formula & symmetry & system & theory & remark & result & measured \\
\hline
HfTi2NbSi8 & Pm & - & rVV10 & - & electronic density of states near the Fermi level (within about 0.4 eV) 0.375 states/eV per atom & - \\
TiSi$_3$O$_8$ & P$\bar{4}$ & - & optB86b-vdW & - & calculated smallest direct gap 4.381 eV & - \\
Bi$_2$SbGaTe$_6$ & Cm & +0.75% biaxial strain parallel to (100) & rev-vdW-DF2 & - & V/N 32.7 A^3/atom & - \\
GeHfO$_4$ & Cmmm & - & revPBE & without LO-TO splitting & top zone-centre optical mode 755 1/cm & - \\
ordered Hg$_{0.5}$Zn$_{0.5}$Se & P3m1 & +1.6% biaxial strain parallel to (10$\bar{1}$0) & AM05 & doubtful: the gap is so narrow that the bands may be crossed or inverted & calculated smallest direct gap 0.067 eV & - \\
Li2TaNbO6 & Amm2 & - & PBE & doubtful & average electron effective mass 2.68 m_e & - \\
SnS & Cmce & - & rev-vdW-DF2 & - & V/N 25.2 A^3/atom & SnS (Pnma): volume 24.31 Å³/atom (diffraction) \\
CuMgSe$_2$ & R3m & under uniaxial strain of -1% in the [0001] direction & RPBE & - & V/N 25.6 A^3/atom & - \\
NbCl$_5$ & P2$_1$/c & - & PET-OMat-S (machine-learned potential) & doubtful: it includes the strain energy of another functional's geometry & E − E(I4/m) -83.62 meV/atom & - \\
rutile SnO$_2$ & - & [100]–[001] shear strain: +2.4% & AM05 & - & lowest q = 0 optical phonon frequency ν$_{opt}$ (minus sign if imaginary) 50.99 1/cm & - \\
Na$_2$Mg$_2$CS & P4mm & - & PBEsol & - & V/N 18.0 A^3/atom & - \\
MnNiSSe & Pmc2$_1$ & under uniaxial strain of +0.5% in the [100] direction & PBEsol & - & V/N 17.0 A^3/atom & - \\
In$_2$GeSiO$_7$ & Cm & - & r2SCAN & - & average electron effective mass 0.32 m_e & - \\
Ca2GaIn & Amm2 & - & PET-OMAD-S (machine-learned potential) & - & bulk elastic modulus 34 GPa & - \\
PbFI & - & 2D sheet & vdW-DF-cx & - & lowest q = 0 optical phonon frequency ν$_{opt}$ (minus sign if imaginary) 42.71 1/cm & - \\
TaNbV$_2$Ni$_2$ & Amm2 & - & PBE & - & lattice parameter a 8.072 Å; cell length b 4.907 Å; c 8.511 Å & - \\
hexagonal close-packed Ni & - & - & LDA & doubtful & mean Fermi speed 2.085 10⁵ m/s & - \\
FeNi$_3$B$_3$ & Cc & -1.6% biaxial strain parallel to (001) & PBE & - & first-shell Fe bond distance (max.) 2.131 Å; strain component in the direction normal to (001) 1.501 % & - \\
ScAlO$_3$ & R3c & - & PBE & doubtful: it includes the strain energy of another functional's geometry & ΔE$_f$ -3.21 eV atom⁻¹ & - \\
SrVGeO$_5$ & C2/c & - & PBE+U & - & largest local spin magnetic moment μ$_{spin}$ 1.030 μ_B & - \\
GeBiSbSe4 & I-4m2 & - & PBE & - & V/N 28.1 A^3/atom & - \\
Zn2SnSe2Te & I4/mmm & on the lattice of Cd2SnSe2Te & LDA & - & electronic density of states near the Fermi level (within about 0.2 eV) 0.279 states/eV per atom & - \\
ordered GeSe$_{0.5}$Te$_{0.5}$ & - & 2D sheet, uniaxial ΔL/L$_0$ = -1% along the in-plane direction orthogonal to a shortest lattice vector & r²SCAN+rVV10 & doubtful & average electron effective mass 0.13 m_e & - \\
Al$_3$Ag & Pm$\bar{3}$m & - & PBE & - & V/N 16.9 A^3/atom & - \\
wurtzite GaBi & - & - & PBE+D4 & - & V/N 32.2 A^3/atom & - \\
Mn$_2$TiSnO$_6$ & R3 & - & PBE & - & V/N 11.5 A^3/atom & - \\
TiMoS3Se & P3m1 & -1.5% uniaxial strain along [11-20] & PBE+D3(BJ) & - & lattice parameter a 3.248 Å; c 12.11 Å; density ρ 4.836 g/cm³; mean nearest-neighbour distance 2.420 Å; shortest Se nearest-neighbour distance 2.538 Å; first-shell Se bond distance (max.) 2.549 Å & - \\
ordered Ge$_{0.125}$Si$_{0.875}$ & P$\bar{4}$3m & -0.75% biaxial strain parallel to (001) & GFN1-xTB (tight binding) & - & lowest q = 0 optical phonon frequency ν$_{opt}$ (minus sign if imaginary) 97.34 1/cm & - \\
MgB$_2$H$_8$ & P$\bar{3}$m1 & - & r²SCAN+D3(BJ) & - & calculated energy band gap 5.36 eV & - \\
ordered In$_{0.5}$Al$_{1.5}$O$_3$ & Cm & -0.5% biaxial strain parallel to (001) & HSE06@PBE & - & calculated energy band gap 4.82 eV & - \\
VIn$_3$O$_6$ & R3 & - & PBE+U & - & net magnetization 0.20 μB/atom & - \\
Ni$_3$Fe & I4/mmm & - & PBE & - & electronic density of states near the Fermi level (within about 0.2 eV) 0.975 states/eV per atom; mean Fermi speed 2.450 10⁵ m/s; near-E$_F$ spin polarization -67.26 %; largest local spin magnetic moment μ$_{spin}$ 2.782 μ_B & Ni3Fe (Cu3Au type, Pm-3m): ordered moment 2.97 μB (for Fe, ordered, neutron diffraction) \\